Compound; Symmetry; Functional; Remark; Result; measured
C5H5ON3; P-1; r2SCAN+rVV10; -; "band gap pressure coefficient -130 meV/GPa; calculated band gap volume deformation potential 1.89 eV; calculated a_V (lowest direct gap) 1.62 eV; bulk modulus under hydrostatic loading 14.6 GPa"; -
Sr3CaHf4O12; Pm; r2SCAN meta-GGA; -; "band gap pressure coefficient 9.4 meV/GPa; calculated band gap volume deformation potential -1.56 eV; calculated a_V (lowest direct gap) -1.56 eV; bulk modulus under hydrostatic loading 167 GPa"; -
monoclinic C6H12N2S4; C2/m; r2SCAN+rVV10; -; "band gap pressure coefficient -185 meV/GPa; calculated band gap volume deformation potential 2.13 eV; calculated a_V (lowest direct gap) 2.06 eV; bulk modulus under hydrostatic loading 11.5 GPa"; -
orthorhombic barium zinc selenide (BaZnSe2); Pnma; r2SCAN+rVV10; -; "band gap pressure coefficient -71.7 meV/GPa; calculated band gap volume deformation potential 2.96 eV; calculated a_V (lowest direct gap) 2.96 eV; bulk modulus under hydrostatic loading 41.3 GPa"; -
triclinic tin sulfide (SnS); P-1; r2SCAN+rVV10; -; "band gap pressure coefficient -316 meV/GPa; calculated band gap volume deformation potential 6.26 eV; calculated a_V (lowest direct gap) 5.90 eV; bulk modulus under hydrostatic loading 19.8 GPa"; SnS (gamma): bulk modulus 86 GPa
tetragonal zinc indium gallium selenide (ZnInGaSe4); I-4; r2SCAN+rVV10; -; "band gap pressure coefficient 40.0 meV/GPa; calculated band gap volume deformation potential -1.74 eV; calculated a_V (lowest direct gap) -1.74 eV; bulk modulus under hydrostatic loading 43.6 GPa"; -
hexagonal NdPO4; -; r2SCAN meta-GGA; 4f levels left out; "band gap pressure coefficient 51.1 meV/GPa; calculated band gap volume deformation potential -5.38 eV; calculated a_V (lowest direct gap) -5.38 eV; bulk modulus under hydrostatic loading 105 GPa"; NdPO4 (P21/c): bulk modulus 127 GPa (polycrystal)
double perovskite LiLa2IrO6; -; r2SCAN meta-GGA; -; "band gap pressure coefficient -14.2 meV/GPa; calculated band gap volume deformation potential 1.44 eV; calculated a_V (lowest direct gap) 0.79 eV; logarithmic derivative of the magnetic moment with respect to volume 0.23; bulk modulus under hydrostatic loading 102 GPa"; -
monoclinic magnesium nickel oxide (Mg2Ni3O8); C2/m; r2SCAN+U; -; "band gap pressure coefficient 0.4 meV/GPa; calculated band gap volume deformation potential -0.06 eV; calculated a_V (lowest direct gap) -0.05 eV; bulk modulus under hydrostatic loading 156 GPa"; -
monoclinic CuAl(SO4)2; C2/m; r2SCAN meta-GGA; -; "band gap pressure coefficient -139 meV/GPa; calculated band gap volume deformation potential 3.05 eV; calculated a_V (lowest direct gap) 2.51 eV; bulk modulus under hydrostatic loading 22.0 GPa"; -
orthorhombic Ca2BN2Cl; Pnma; r2SCAN meta-GGA; -; "band gap pressure coefficient 69.2 meV/GPa; calculated band gap volume deformation potential -4.57 eV; calculated a_V (lowest direct gap) -4.32 eV; bulk modulus under hydrostatic loading 66.1 GPa"; -
rhombohedral LaCdPO; R-3m; r2SCAN meta-GGA; -; "band gap pressure coefficient 22.3 meV/GPa; calculated band gap volume deformation potential -1.90 eV; calculated a_V (lowest direct gap) -2.13 eV; bulk modulus under hydrostatic loading 85.2 GPa"; -